Formula; Space group; Case; Functional; Remark; Result; experimental value
CdPb4SSe4; I-4m2, No. 119; cell parameters taken from CdHg4SSe4; GGA-PBEsol; without LO-TO splitting; highest zone-center phonon frequency 273 cm-1; -
SrCaAuSb; F-43m; -; DFT-LDA; -; "elastic constant C44 17.37 GPa; Poisson's ratio (Hill average) 0.307; longitudinal speed of sound in a polycrystal 3.431 km/s; transverse speed of sound in a polycrystal 1.812 km/s; elastic Debye temperature 203.2 K"; -
lithium hexahydridoplatinate(IV); Fm-3m, No. 225; -; r²SCAN; -; volume 8.3 Å³/atom; -
Ti2Pt2GeSi; R3m, No. 160; -0.75% strain applied along the [0001] axis; r²SCAN; -; mean transverse strain 0.205 %; -
La2Pd2GeAs; P-6m2, No. 187; external pressure of 1 GPa; r²SCAN; -; density of states within about 0.2 eV of the Fermi level 0.530 states/eV per atom; -
CaPb2BrCl5; Cm, No. 8; -; r2SCAN+rVV10; -; volume 29.5 Å³/atom; -
GaAlBiSb; Cc; +3% shear strain between [001] and [010]; GGA-PBEsol; without LO-TO splitting; highest zone-center phonon frequency 304 cm-1; -
MgTiRhGa; F-43m, No. 216; -; TM; -; hole mass (harmonic mean over directions) 0.907 m_e; -
barium fluorogermanate; Fm-3m, No. 225; -; SCAN+rVV10; -; mean electron effective mass 0.63 m_e; -
LiBa2NS; P4/mmm, No. 123; -; WC; -; "reflectance at 589 nm 21.46 %; refractive index at 589 nm 2.658; extinction coefficient at 589 nm 0.394; refractive index at 193 nm 1.875; extinction coefficient at 193 nm 1.861"; -
SrPdH2; R-3m, No. 166; cell parameters taken from BaPdH2; GGA-PBEsol; -; lowest optical phonon at the zone centre (negative if imaginary) 69.89 cm⁻¹; -
CoZn3Te4; P-42m; -; GGA-PBEsol; -; elastic Debye temperature 219.7 K; -
TaVSi2; P2/m, No. 10; -; r²SCAN; -; mean Fermi velocity 5.292 10⁵ m/s; -
spinel MgV2O4; -; (001) in-plane biaxial strain of +1%; r2SCAN-L; not the ground state; "density of states within about 0.4 eV of the Fermi level 0.524 states/eV per atom; spin polarisation near the Fermi level 97.10 %; largest spin moment on one atom 1.827 μB"; MgV2O4 (Fd-3m): ordered moment = 0.47 μB (for V, the component along c, at a low temperature, by neutron diffraction, on a single crystal)
BaAuO2; P6_3/mmc, No. 194; -; HISS; doubtful: the run may have ended in a false, metastable or unconverged electronic or spin state; lowest optical phonon at the zone centre (negative if imaginary) -560.1 cm⁻¹; -
IrRuO4; Cmmm; 1 + 1 superlattice; GGA-PBEsol; -; phonon-limited resistivity at 300 K 12.4 μΩ cm; -
CuGaW2O6; R3; -; r²SCAN; -; density of states within about 0.2 eV of the Fermi level 0.521 states/eV per atom; -
AlScInN3; P2/m; -; MACE-MPA-0 (machine-learned potential); without LO-TO splitting; highest zone-center phonon frequency 617 cm-1; -
Cs2CdCl3I; I4mm, No. 107; cell parameters taken from Cs2PbCl3I; r²SCAN; -; "mean electronic relative permittivity 2.663; long-wavelength refractive index (mean over directions) 1.632; birefringence (extraordinary less ordinary index) -0.023"; -
TaRh; P4/mmm; on the lattice of VRh; GGA-PBEsol; -; "density of states within about 0.2 eV of the Fermi level 0.607 states/eV per atom; mean Fermi velocity 7.557 10⁵ m/s"; -
Cs2OsZnC6N6; Fm-3m, No. 225; -; MACE-MPA-0 (machine-learned potential); -; "shear modulus (Hill average) 8.60 GPa; Young's modulus (Hill average) 24.64 GPa; elastic constant C11 74.81 GPa; elastic constant C12 52.74 GPa; elastic constant C44 7.28 GPa; Poisson's ratio (Hill average) 0.432"; -
Ba4Ag3AuSb4; C2, No. 5; -; r2SCAN+SOC; doubtful: it includes the strain energy of another functional's geometry; energy of mixing from BaAgSb and BaAuSb in the I41md structure 1.722 meV/atom; -
Sc2SnN; Immm, No. 71; -; r²SCAN; -; "density of states within about 0.2 eV of the Fermi level 1.033 states/eV per atom; mean Fermi velocity 2.733 10⁵ m/s"; -
KRb3Sr4Bi4; I4mm, No. 107; (001) in-plane biaxial strain of +1.2%; GGA-PBEsol; -; volume 46.5 Å³/atom; -
BaAl2H2; P-3m1, No. 164; -; HSEsol; -; bulk modulus 45 GPa; -
SnSi3; P-6m2, No. 187; -0.5% strain applied along the [0001] axis; r²SCAN; -; "lattice constant a 4.027 Å; lattice constant c 13.30 Å; density 3.607 g/cm³; mean distance to the nearest neighbour 2.417 Å; shortest distance from Sn to its first shell of neighbours 2.527 Å; longest distance from Sn to its first shell of neighbours 2.597 Å"; -
YRh2Sn; I4/mmm, No. 139; -; GGA-PBEsol; without LO-TO splitting; highest zone-center phonon frequency 213 cm-1; -
ZrPtCoZn; I-4m2, No. 119; -; PET-OMat-S (machine-learned potential); without LO-TO splitting; highest zone-center phonon frequency 199 cm-1; -
Pd3FeCu2; P4/mmm; -; r²SCAN; -; calculated band gap 0.00 eV; -
CoBiS4; C2/m, No. 12; -; vdW-DF2; -; calculated band gap 0.00 eV; -
Cu2CdSnS2Te2; Fmm2, No. 42; external pressure of 2 GPa; r2SCAN+rVV10; -; volume 24.3 Å³/atom; -
CdSn3Se4; Pm-3m, No. 221; -; DFT-LDA; -; "longitudinal speed of sound in a polycrystal 3.919 km/s; transverse speed of sound in a polycrystal 2.079 km/s; elastic Debye temperature 238.4 K"; -